Computed values

the BaSiN<sub>2</sub> (001) surface [No. 64] (11.3 Å thick layer) was studied in RPBE, where its electron affinity χ equals 1.19 eV. the rocksalt lithium chloride (001) surface [No. 225] (12.8 Å thick layer) was studied in DFT-PBE, where its electron affinity χ equals 1.12 eV. A neutral H interstitial in graphite (C) [P63/mmc] (36-atom cell, from the pure elements) was studied in PET-OMat-S (machine-learned potential) (remark: doubtful: it includes the strain energy of another functional's geometry), where its formation energy E<sub>f</sub> equals 1.18 eV. Within PET-MAD-S 1.6 (machine-learned potential), the (100) surface of La4BiSb [I4mm] (9.4 Å film) is found to have a surface energy of 0.84 J m⁻². As measured, bulk ZnGeN2 (orthorhombic, Pna21) has a band gap of 3.3 eV. The (010) surface plane of zinc germanium dinitride (ZnGeN<sub>2</sub>) [No. 14] (9.6 Å thick layer) was studied in DFT (LDA), where its theoretical band gap equals 1.60 eV. A neutral lead vacancy (site 2 of 2) in MgPb<sub>3</sub>Se<sub>4</sub> [No. 166] (cell size N<sub>atoms</sub> = 32) was studied in DFT-PBE, where its theoretical maximum bandgap in the neighbourhood of the Fermi energy equals 0.552 eV and its theoretical E<sub>LUMO</sub> − E<sub>HOMO</sub> equals 0.000 eV. Within DFT-HSE06, Cs2HgF4 [I4/mmm] (under -1.5% of biaxial strain in the (001) plane (on the ordered crystal's own axes)) is found to have a theoretical maximum bandgap in the neighbourhood of the Fermi energy of 3.575 eV and a theoretical E<sub>LUMO</sub> − E<sub>HOMO</sub> of 3.575 eV. Within DFT (LDA), Al<sub>2</sub>Co [No. 164] is found to have a total magnetic moment per atom of 0.09 Bohr magnetons per atom. Substitutional arsenic on the silicon site (site 1 of 5) in Co<sub>2</sub>Ni<sub>2</sub>Si<sub>7</sub>Ge [No. 42] (1/14 substitution) was studied in DFT (LDA) (remark: doubtful: it includes the strain energy of another functional's geometry), where its ΔE<sub>sub</sub> equals 0.89 eV. Within r²SCAN+rVV10, the (010) surface of Hf2VCN2 [Imm2] (6.6 Å film) (remark: doubtful) is found to have an electron work function of 2.97 eV. Within SevenNet-l3i5+D3(BJ) (machine-learned potential), substitutional sulfur on the arsenic site (next to 3 Ga and 1 In) in In<sub>3</sub>Ga<sub>4</sub>P<sub>5</sub>As<sub>2</sub> [No. 8] (1/4 substitution) is found to have a ΔE<sub>sub</sub> of -0.65 eV. the InAlSb<sub>2</sub> (11-20) surface [No. 160] (9.1 Å thick layer) was studied in DFT-PBEsol, where its theoretical minimum vertical band gap equals 0.980 eV. Mo<sub>2</sub>Fe [No. 69] was studied in EAM (force field), where its volume equals 14.4 Å^3/atom. Within DFT-PBEsol, the (111) surface plane of cesium hexaiodozirconate (Cs<sub>2</sub>ZrI<sub>6</sub>) [No. 225] (13.3 Å thick layer) is found to have a surface energy of 0.06 J m⁻². Within DFT-r2SCAN, substitutional copper on the cadmium site in zincblende cadmium(II) selenide (1/16 substitution) is found to have a cell parameter a of 6.098 Å, a mean dopant–neighbour distance over the 4 closest atoms of 2.428 Å and a relative variation of the volume per atom of -2.184 %. the LiIr<sub>3</sub> (100) surface [No. 44] (4.0 Å thick layer) was studied in optB88-vdW (remark: doubtful: it includes the strain energy of another functional's geometry), where its surface energy equals 2.97 J m⁻². Experimentally, the (110) surface of InP (F-43m) has an ionisation energy of 5.69 eV ((110) face, photoelectric threshold). Within DFT-PBEsol, the (110) surface plane of indium monophosphide (InP) (8.4 Å thick layer) is found to have an E<sub>vac</sub> − E<sub>VBM</sub> of 5.38 eV. Within DFT-r2SCAN, a thin (110)-oriented layer of gallium bismide (GaBi) (ca. 11 Å thick) is found to have an electron affinity χ of 4.05 eV. A neutral hafnium vacancy in hafnium zirconate (HfZrO<sub>4</sub>) [No. 65] (cell size N<sub>atoms</sub> = 24) was studied in DFT-PBE (remark: doubtful), where its total magnetic moment per cell equals 3.933 Bohr magnetons. A 2D sheet of lead dibromide (PbBr<sub>2</sub>) [No. 166] (N = 5 layers) was studied in rVV10, where its E<sub>vac</sub> − E<sub>VBM</sub> equals 6.90 eV. A sheet of GeSb2Se2Te2 [R3m] (1 layer) was studied in WC (remark: doubtful: it includes the strain energy of another functional's geometry), where its ΔH<sub>f</sub> equals -0.16 eV/atom. Within DFT-PBE, Rb substituting for K in KNi2Se2 [I4/mmm] (1 in 5) is found to have a mean density of states in a window of roughly ±0.4 eV centred on E<sub>F</sub> of 1.057 states/eV per atom. the GeSiCSn (11-20) surface [No. 156] (5.6 Å thick layer) was studied in DFT (LDA), where its mean density of states in a window of roughly ±0.2 eV centred on E<sub>F</sub> equals 0.391 states/eV per atom. Substitutional barium on the lanthanum site in NaLaScNbO<sub>6</sub> [No. 12] (1/4 substitution) was studied in DFT-PBE, where its total magnetic moment per cell equals 0.998 Bohr magnetons and its largest on-site spin moment equals 0.174 Bohr magnetons.